Task: estimate the r²SCAN+SOC result for IrSi2 (iridium silicide) in Cmce, #64.
Answer: average volume per atom 14.7 A^3/atom

Q: What does r²SCAN+SOC give for Lu2ZrP3 (lutetium zirconium phosphide) in I4/mmm, #139?
A: The average volume per atom is 19.9 A^3/atom.

Q: What does DFT-PBEsol give for Be2Al2Si2P5N in P1, #1?
A: The average volume per atom is 15.8 A^3/atom.

Task: estimate the vdW-DF-cx result for strontium oxide (SrO) in P6_3/mmc, #194.
Answer: average volume per atom 20.0 A^3/atom
In the lab, SrO (Fm-3m) shows a volume of 17.01 Å³/atom (diffraction).

Q: What does DFT-r2SCAN give for rhombohedral LAO in R-3c, #167 (+2% [11-20] uniaxial strain)?
A: The average volume per atom is 11.0 A^3/atom.
Experiment gives unstrained LaAlO3 (R-3c) a volume of 11.05 Å³/atom (diffraction).

Q: What does DFT-r2SCAN give for anatase-type ZrO2 in I41/amd (-1.2% biaxial strain in the (110) plane)?
A: The average volume per atom is 14.3 A^3/atom.
When unstrained ZrO2 (P21/c) is measured, the volume is 11.73 Å³/atom (298 K, diffraction).

Q: What does rev-vdW-DF2 give for t-selenium ((0001) in-plane biaxial strain of +3%)?
A: The average volume per atom is 26.3 A^3/atom.
As measured, unstrained Se (P3121) has a volume of 27.26 Å³/atom (diffraction).

Q: What does LAK give for silicon-III ((111) in-plane biaxial strain of +0.5%)?
A: The average volume per atom is 18.8 A^3/atom.
In experiments on unstrained Si (Ia-3), the volume is 18.26 Å³/atom (diffraction).

Q: What does DFT (LDA) give for KSr2NSe in P4/mmm?
A: The average volume per atom is 25.1 A^3/atom.

Task: estimate the DFT-PBEsol result for CdTa3B8 in P6/mmm.
Answer: average volume per atom 9.8 A^3/atom

Task: estimate the SevenNet-0 (machine-learned potential) result for MnPt2Ni2 in C2/m (remark: not the ground state).
Answer: average volume per atom 13.2 A^3/atom

Q: What does DFT-r2SCAN give for W2Ru6AlGa3 in I4mm?
A: The average volume per atom is 13.9 A^3/atom.